Ba$_2$ZrTiO$_6$ (Amm2, #38), ε$_{biax}$ = +3% in the (001) plane
functional: DFT (PBE)
remark: doubtful
hole eff. mass (directional harmonic avg.): 1.323 m₀

BaSrV2O6 (P4/mmm)
functional: DFT (LDA)
D(E$_F$): 0.342 states/eV per atom

FeNiCl$_4$ (Cmmm, #65)
functional: DFT (r2SCAN)
max. atomic spin moment m$_s$: 3.480 μ_B

elpasolite CLYC (Fm-3m, #225)
functional: DFT (PBE)
remark: without LO-TO splitting
ω$_{max}$(Γ): 267 cm^-1

hcp aluminum (P6$_3$/mmc, #194), ε$_{biax}$ = +1% in the (0001) plane
functional: rVV10
calculated bandgap energy: 0.00 eV
observed: unstrained Al (Fm-3m): band gap = 0 eV (a metal, no gap)

cubic perovskite lead metastannate
functional: hybrid DFT (HSE06)
calculated bandgap energy: 2.70 eV
observed: PbSnO3 (Fd-3m): band gap = 2.8 eV (powder, UV-vis diffuse reflectance)

In$_2$WO$_6$ (P4$_2$/mnm, #136), ε$_{biax}$ = -2% in the (001) plane
functional: HSE06+D3(BJ)-ATM
calculated direct band gap: 2.925 eV

beta-tridymite silica (P6$_3$/mmc, #194)
functional: revTPSS
calculated direct band gap: 5.772 eV
observed: SiO2 (P42/mnm): optical gap = 8.75 eV (single crystal, 290 K, optical absorption threshold)